Task: estimate the DFT-PBE result for the (111) surface of Cu in Fm-3m (6.2 Å film).
Answer: surface formation energy 1.34 J/m²
In experiments on Cu (Fm-3m), the mean surface energy is 1.72 J/m² (polycrystal).

Q: What does DFT-PBEsol give for the ordered In0.8Al0.2P0.8Sb0.2 (010) surface in Cm (film 6.3 angstroms in thickness)?
A: The EA is 4.53 eV.

Task: estimate the PW91 result for the face-centered cubic palladium (111) surface (film 8.9 angstroms in thickness) (remark: doubtful: it includes the strain energy of another functional's geometry).
Answer: surface formation energy 1.30 J/m²
Experimentally, Pd (fcc, Fm-3m) has a mean surface energy of 2.1 J/m².

Q: What does DFT-r2SCAN give for a neutral oxygen vacancy (site 2 of 4) in akdalaite (HAl5O8) (28-atom cell, chemical potentials of the pure elements)?
A: The formation energy is 7.28 eV.

Task: estimate the DFT (LDA) result for carbon on the nitrogen site (next to 3 Al and 1 Ga) in ordered Ga0.5Al0.5N in Pmn21 (1 of 16 replaced).
Answer: net spin magnetic moment per cell 1 Bohr magnetons and highest spin magnetic moment among all atomic sites 0.172 Bohr magnetons

Task: estimate the DFT-PBE result for PbK2SiTe4 in C2/m.
Answer: cell length a 16.83 Å, b-axis length 4.215 Å, cell length c 7.905 Å, density 4.987 g cm⁻³, mean nearest-neighbour (NN) spacing 3.043 Å and conventional-cell β 102.0 °

Task: estimate the DFT-r2SCAN result for CsCl-type thorium monophosphide.
Answer: cell volume per atom 22.5 Å³/atom
Measurements on ThP (Fm-3m) find a volume of 24.69 Å³/atom (diffraction).

Q: What does PBE+D3(BJ) give for BiSbSe2S in R3m?
A: The C33 is 43.40 GPa, the C44 is 27.62 GPa, the ω_max(Γ) of the simulation cell is 240.2 cm⁻¹ and the energy relative to the composition-weighted average of BiSbS3 and BiSbSe3 in their R3m forms is 15.09 meV per atom.

Task: estimate the PET-OMAD-S (machine-learned potential) result for LiB2C4 in Amm2 (remark: without LO-TO splitting).
Answer: highest-frequency Γ mode without LO–TO splitting 1251 cm⁻¹

Task: estimate the PET-MAD-S 1.6 (machine-learned potential) result for a neutral S vacancy (site 7 of 7) in Nb2W2S7Se in Pm (24-atom cell, from the pure elements) (remark: doubtful: it includes the strain energy of another functional's geometry).
Answer: formation energy 3.52 eV

Task: estimate the vdW-DF-cx result for ordered Mg0.5Cd0.5GeP2 in I-4.
Answer: computed band gap 1.16 eV

Task: estimate the DFT-HSE06 result for a neutral Ta vacancy in Na3TaS4 in P-43m (32-atom cell) (remark: doubtful: the run may have ended in a false, metastable or unconverged electronic or spin state).
Answer: computed largest gap near EF 0.996 eV and computed ε(lowest unoccupied) − ε(highest occupied) 0.996 eV

Q: What does CHGNet 0.3.0 (machine-learned potential) give for MnSn2 in I4/mcm?
A: The cell volume per atom is 19.8 Å³/atom.
In experiments on it, the volume is 20.13 Å³/atom (diffraction).

Task: estimate the DFT-PBE result for the ordered LuAlGe0.5Si0.5 (100) surface in Imm2 (film 7.9 angstroms in thickness).
Answer: work function 3.53 eV

Task: estimate the DFT-r2SCAN result for the Nb2Ta2C3 (11-20) surface in R3m (film 6.2 angstroms in thickness).
Answer: work function 3.83 eV

Task: estimate the DFT-PBEsol result for the CuNiCo (100) surface in Imm2 (film 6.1 angstroms in thickness).
Answer: mean nearest-neighbour (NN) spacing 2.376 Å, geometric slab thickness excluding atomic radii 4.952 Å and minimum atomic pair distance r_min 2.298 Å

Task: estimate the DFT-PBE result for BiIn2 in P63/mmc.
Answer: density of states within about 0.2 eV of the Fermi energy 0.426 states/eV per atom

Task: estimate the DFT (LDA) result for a two-dimensional crystal of InS (indium monosulfide) in P63/mmc (2 ML).
Answer: ionization potential 6.23 eV

Task: estimate the DFT-PBEsol result for a neutral aluminum vacancy (site 4 of 4) in Al4GaInN6 in Cm (36-atom cell, chemical potentials of the pure elements).
Answer: formation energy 9.22 eV

Q: What does DFT-PBEsol give for a neutral arsenic vacancy (7-fold site) in In2Ca3As4 in Pnnm (36 atoms/cell)?
A: The mean outward displacement of first-shell atoms from the defect site is 0.009 Å and the max. displacement of host atoms is 0.364 Å.

Task: estimate the DFT-PBE result for the ordered Si0.5Ge0.5 (010) surface in Imm2 (hydrogen-terminated film, 5.9 Å thick).
Answer: ionization potential 4.76 eV

Q: What does rVV10 give for a two-dimensional crystal of orthorhombic germanium monosulfide in Pnma (3 ML)?
A: The cleaving energy is 0.55 J/m².

Task: estimate the DFT-PBE result for a neutral silicon vacancy (site 3 of 3) in ordered Si0.5Sn0.5 in Imm2 (30-atom simulation cell, Si-rich chemical potentials) (remark: doubtful: it includes the strain energy of another functional's geometry).
Answer: formation energy 0.51 eV

Q: What does MACE-MPA-0+D3(BJ) (machine-learned potential) give for a neutral magnesium vacancy in ordered Mg0.5Zn0.5O in R-3m (-1.6% equibiaxial strain in (0001) ∥ cubic {111}, supercell size: 28 atoms, pure elemental reservoirs)?
A: The formation energy is 6.54 eV.